Computed values

NaMg2AlTe4 (I-42m), at 1.5 GPa by GGA-PBEsol → calculated band-gap energy 2.08 eV
monoclinic Ta2CrMn2Re (C2/m) by r²SCAN (remark: doubtful) → calculated band-gap energy 0.00 eV
monoclinic CuAgB2S2Se2 (C2) by DD-RSH-CAM → calculated band-gap energy 2.89 eV
monoclinic Be4SO3 (Cm) by LDA → calculated band-gap energy 2.55 eV
AlP (P42/mnm), -3% biaxial strain in the (100) plane by PBEsol+D3(BJ) → calculated band-gap energy 1.65 eV; vs measured: unstrained AlP (F-43m): band gap 2.45 eV (300 K, indirect absorption edge)
tetragonal TiCo2Pt (P4/mmm), biaxial ε∥ = -2.25%, (001) plane by PBEsol+SOC → calculated band-gap energy 0.00 eV
ScNaTe2 (R3m), on the lattice of ScAgTe2 by B1WC → calculated band-gap energy 1.88 eV; vs measured: unstrained ScNaTe2 (R-3m): band gap 1.2 eV (powder, optical absorption)
rhombohedral ScCd2BiO6 (R3), in the ScZn2BiO6 lattice by GGA-PBEsol → calculated band-gap energy 1.65 eV
BaHOBr (P63mc) by rMGGAC → calculated band-gap energy 5.74 eV
rhombohedral LaScO3 (R-3) by HSE06 → calculated band-gap energy 5.52 eV; vs measured: LaScO3 (Pnma): band gap 6.0 eV (onset of optical conductivity)
2H-WS2 (P63/mmc), +6.75% shear strain between [0001] and [1-100] by MN12-SX → calculated band-gap energy 1.60 eV; vs measured: unstrained WS2 (2H, P63/mmc): band gap 1.35 eV (bulk)
tetragonal In2AlGaTe4 (I-42m) by HSE06 → calculated band-gap energy 0.00 eV
trigonal Pb2TeCl2 (P-3m1) by GGA-PBEsol → calculated band-gap energy 1.32 eV
Mg3BN3 (P4/mmm) by GGA-PBEsol → calculated band-gap energy 0.19 eV
Ga4PBi3 (R3m) by r²SCAN → calculated band-gap energy 0.00 eV
cubic FrCsPb2F6 (Fm-3m), -2.4% biaxial (111) strain at constant perpendicular cell length by HSE06 → calculated band-gap energy 3.65 eV
tetragonal ZnAl2Se4 (P-42m) by DD-RSH-CAM → calculated band-gap energy 3.54 eV; vs measured: ZnAl2Se4 (I-4): band gap 3.52 eV (at 13 K, by optical spectroscopy, on a single crystal)
tetragonal SrMgZnGa2 (I-4m2), biaxial ε∥ = +0.75%, (110) plane by GGA-PBEsol → calculated band-gap energy 0.00 eV
cubic Cu3As (Pm-3m) by HSE06 → calculated band-gap energy 1.57 eV
monoclinic KI2 (C2/m) by r²SCAN → calculated band-gap energy 2.15 eV
SrMg (Pm-3m) by HSE06 → calculated band-gap energy 0.00 eV
Zr4Se3S5 (Cm) by LDA → calculated band-gap energy 0.48 eV
monoclinic LaSc5O9 (Cm), under uniaxial strain of -1.6% in the [010] direction by CAM-B3LYP+SOC → calculated band-gap energy 7.87 eV
Ti4STe7 (P3m1), on the lattice of Mo4STe7 by r2SCAN+rVV10 → calculated band-gap energy 0.00 eV
monoclinic In6GaAs3Sb4 (Cm), at a pressure of 2 GPa by HSE06 → calculated band-gap energy 0.30 eV
AsSBr (P21/m) by HSE06+D3 → calculated band-gap energy 1.92 eV; vs measured: AsSBr (phase not stated): band gap 2.5 eV (temperature dependence of conductivity)
tetragonal CsCo2P2 (I4/mmm), under uniaxial strain of -0.8% in the [001] direction by GGA-PBEsol → calculated band-gap energy 0.00 eV
tetragonal Na2BaSrSb2 (P-4m2) by N12 → calculated band-gap energy 1.05 eV
orthorhombic ordered CaGe0.5Si0.5 (Amm2) by HISS → calculated band-gap energy 0.00 eV
HfTiPd2W2 (Imm2), +0.75% uniaxial strain along [010] by mBEEF → calculated band-gap energy 0.00 eV
orthorhombic NbTaV (Imma) by MS0 → calculated band-gap energy 0.00 eV
YAuOSe (P4/nmm) by revPBE0 → calculated band-gap energy 2.09 eV